1. TiSiO4 in F-43m, neutral Li interstitial, 24-atom cell: r2SCAN+D3(BJ) total magnetic moment per cell 1 Bohr magnetons, max. atomic spin moment ms 0.189 Bohr magnetons
2. triclinic AgC4NH3I in P-1, neutral missing C atom (v_C) (site 4 of 4), 60-atom cell, μi = μi(pure element): MACE-MPA-0+D3(BJ) (machine-learned potential) formation energy E_f 2.36 eV
3. cubic Ca4Cu in Pm-3m, Pd substituting for Cu (Pd_Cu), 1 of 8 replaced: HSE06 (remark: doubtful: it includes the strain energy of another functional's geometry) substitution energy E_sub -1.77 eV
4. CdS in R3m: PET-OMat-S (machine-learned potential) mean atomic volume 26.2 A^3/atom; vs experimental value: CdS (F-43m): volume = 24.81 Å³/atom (diffraction)
5. LaLuNb2O8 in P2, neutral Nb vacancy (6-fold site), 24-atom cell: DSH (remark: doubtful) calculated maximum gap around the Fermi energy 1.872 eV
6. hexagonal CrV2WN4 in P-6m2, neutral W-on-Cr antisite (W_Cr), 32-atom cell, μi = μi(pure element): PBEsol formation energy E_f 0.32 eV
7. Ti2ZnN in P63/mmc, Au substituting for Ti, 6.25% Au: PBEsol+SOC DOS near EF (about ±0.4 eV) 0.535 states/eV per atom
8. (100)-oriented monoclinic In2GaAl2As5 surface in C2, 9.2 Å thick film: r2SCAN-L (remark: doubtful: it includes the strain energy of another functional's geometry) E_surf 0.89 J m⁻²
9. orthorhombic Ca2Ir3NiGe4 in C222, In substituting for Ge (In_Ge) (site 1 of 3), 1 of 12 replaced: LDA (remark: doubtful: it includes the strain energy of another functional's geometry) substitution energy E_sub 0.75 eV
10. PtCu3Al in R3m: HISS DOS near EF (about ±0.4 eV) 0.303 states/eV per atom
11. orthorhombic Ti3TaMo8 in Immm, Cr substituting for Mo (Cr_Mo) (next to 9 Mo, 2 Ta and 3 Ti), 1 of 24 replaced: r2SCAN+rVV10 substitution energy E_sub 0.71 eV
12. (001)-oriented monoclinic LaBiO4 surface in C2/c, 4.1 Å thick film: LDA calculated minimum direct band gap 1.284 eV
13. orthorhombic Ba5Pd2Bi in Fmmm: PBEsol DOS near EF (about ±0.4 eV) 0.828 states/eV per atom
14. TiSe2, thin film exposing the (001) face, thickness ≈ 8 Å, Te substituted for the outermost Se: MGGAC work function 5.21 eV
15. ZrTaSn2Se8 in P2/m: HSE06+D3(BJ) (remark: doubtful: it includes the strain energy of another functional's geometry) E_form -0.76 eV atom⁻¹
16. HfTiS2Se2 in Pm, sheet, 2 layers: LDA DOS near EF (about ±0.2 eV) 0.114 states/eV per atom
17. monoclinic Cu4ZrSnS6 in Cm: OFR2 (remark: doubtful: the gap is so narrow that the bands may be crossed or inverted) calculated bandgap 0.11 eV
18. monoclinic Sn4PtS9Se in Cm: HSE06+D3 cell parameter a 22.25 Å, lattice parameter b 3.644 Å, cell parameter along the c axis 8.730 Å, lattice parameter β (conventional cell) 103.8 degrees
19. (110)-oriented tetragonal V3Ru2 surface in P4/mmm, 4.2 Å thick film: MACE-MPA-0 (machine-learned potential) E_surf 2.19 J m⁻²
20. monoclinic Y4ScSe7 in Cm, neutral Sc-on-Y antisite (Sc_Y) (site 2 of 4), 36-atom simulation cell: PBEsol DOS near EF (about ±0.4 eV) 0.245 states/eV per atom
21. trigonal Hf3Zr3VBi2 in P31m, neutral vanadium self-interstitial, 27-atom cell, μi = μi(pure element): SevenNet-l3i5 (machine-learned potential) formation energy E_f 2.35 eV
22. tetragonal La2Ir4AsP3 in P-4m2: r2SCAN cell parameter a 4.222 Å, cell parameter along the c axis 9.753 Å
23. CdHgO2 in R-3m, (11-20) surface, 3.5 Å film: HSE06 electron affinity (EA) 3.81 eV
24. rhombohedral Al6BP7 in R3m, neutral missing Al atom (v_Al) (site 6 of 6), 56-atom simulation cell: LDA max. atomic spin moment ms 0.271 Bohr magnetons
25. hexagonal BaPdTe in P63/mmc, neutral missing Pd atom (v_Pd), 24-atom simulation cell: r2SCAN average outward displacement of the defect's nearest neighbors -0.010 Å, maximum host-atom displacement Δr_max 0.028 Å
26. rhombohedral CdZn4Se2Te3 in R3m: r2SCAN reciprocal of the direction-averaged inverse hole effective mass 0.302 m_0
27. rocksalt PbTe in Fm-3m, Li substituting for Pb (Li_Pb), 1 of 16 replaced: PBEsol substitution energy E_sub -0.33 eV
28. tetragonal Be2SnSiP4 in I-4: r2SCAN mean atomic volume 18.2 A^3/atom
29. (001)-oriented orthorhombic HfW2TiO8 surface in Immm, 3.4 Å thick film: PBEsol calculated bandgap 0.00 eV
30. HgCr2O4 in Fd-3m, In substituting for Hg, 1 in 4: r2SCAN (remark: doubtful) substitution energy E_sub -1.76 eV
31. Sc3MnS6 in R3, Y substituting for Sc (site 1 of 3), 1 in 9: r2SCAN DOS near EF (about ±0.4 eV) 0.254 states/eV per atom, spin polarisation in the vicinity of the Fermi level 98.55 %, total magnetic moment per cell 12 Bohr magnetons, max. atomic spin moment ms 4.048 Bohr magnetons
32. (11-20)-oriented rhombohedral Ca2LaBiO6 surface in R-3, 9.0 Å thick film: HISS+SOC electron affinity (EA) 3.18 eV